Calculated properties

[HSE06] trigonal ZrTi3C2S2 [P3m1]: volume = 13.0 Å³/atom
[PET-MAD-S 1.6 (machine-learned potential)] Pd2AuZn3 [P4/mmm], at 10 GPa: volume = 13.6 Å³/atom
[r2SCAN] orthorhombic MgCdSSe [Pmm2], at 1.5 GPa: volume = 25.0 Å³/atom
[N12] monoclinic Ir2CoNi [C2/m], +0.75% uniaxial strain along [100]: volume = 12.5 Å³/atom
[PET-OMat-S (machine-learned potential)] tetragonal ZrTi2ZnIn2 [I4/mmm]: volume = 19.1 Å³/atom
[PET-OMAD-S (machine-learned potential)] PbSi5C2 [Amm2]: volume = 16.5 Å³/atom
[HSE06] trigonal TaW4Mo [P-3m1]: volume = 16.0 Å³/atom
[PBEsol] rhombohedral TiTaRe2Mo4 [R-3m]: volume = 15.3 Å³/atom
[r2SCAN] La3SbTe2 [Immm]: volume = 34.6 Å³/atom
[PBEsol] monoclinic NaLi3Sr2Te4 [Cm]: volume = 29.3 Å³/atom
[PBEsol] tetragonal HfAuAg [I4mm]: volume = 17.9 Å³/atom
[PBEsol] rhombohedral ordered GaAs0.2Sb0.8 [R3m]: volume = 27.4 Å³/atom
[r²SCAN+SOC] Sc2Pt4Cu2B [I4/mmm]: volume = 14.6 Å³/atom
[r2SCAN] BaSrAl4S4Se4 [C222], at 4 GPa: volume = 24.2 Å³/atom
[r2SCAN] zincblende Si0.5Ge0.5, +3.6% biaxial strain in the (111) plane: volume = 22.6 Å³/atom
[LDA] ZnCd2STe2 [I-4m2]: volume = 27.5 Å³/atom
[PET-OMat-S (machine-learned potential)] orthorhombic Zr3Ru6SnGe2 [Immm]: volume = 16.0 Å³/atom
[r²SCAN+SOC] orthorhombic Ta2ZnAl [Amm2], +2% biaxial strain in the (001) plane: volume = 16.6 Å³/atom
[r²SCAN+D3(BJ)] rhombohedral AlTe (aluminium monotelluride) [R3m]: volume = 31.3 Å³/atom
[AM05] BaSr2CaSe2S2 [P2/m]: volume = 29.1 Å³/atom
[rVV10] B3 beryllium sulphide: volume = 14.6 Å³/atom
[MACE-MPA-0 (machine-learned potential)] Ba2Lu2O5 [Ima2]: volume = 18.1 Å³/atom
[LDA] hexagonal GeC (germanium carbide) [P-6m2], -2% biaxial strain in the (0001) plane: volume = 11.5 Å³/atom
[HSE06] PdCuAl2 [P4/mmm]: volume = 13.7 Å³/atom
[MACE-MPA-0+D3(BJ) (machine-learned potential)] hexagonal Ca4N2ClI [P-6m2], at 8 GPa: volume = 18.3 Å³/atom
[PBEsol] orthorhombic Ba2Ga3Sn [Pmm2]: volume = 29.3 Å³/atom
[GAM] hexagonal Ag3Ga [P-6m2]: volume = 18.5 Å³/atom
[LDA] 6H-zinc(II) sulfide, at 4.5 GPa: volume = 17.9 Å³/atom [experimental value: ZnS (16-layer polytype, P63mc) at ambient pressure: volume 19.78 Å³/atom (diffraction)]
[r2SCAN] TiSi3C4 [Amm2]: volume = 11.0 Å³/atom
[r²SCAN+D3(BJ)] B1 cadmium(II) oxide, -0.8% uniaxial strain along [001]: volume = 12.9 Å³/atom [experimental value: unstrained CdO (Fm-3m): volume 12.95 Å³/atom (diffraction)]
[HSE06] hexagonal TaRu3 [P63/mmc]: volume = 14.3 Å³/atom
[r2SCAN] rhombohedral Na3VH6 [R-3]: volume = 11.7 Å³/atom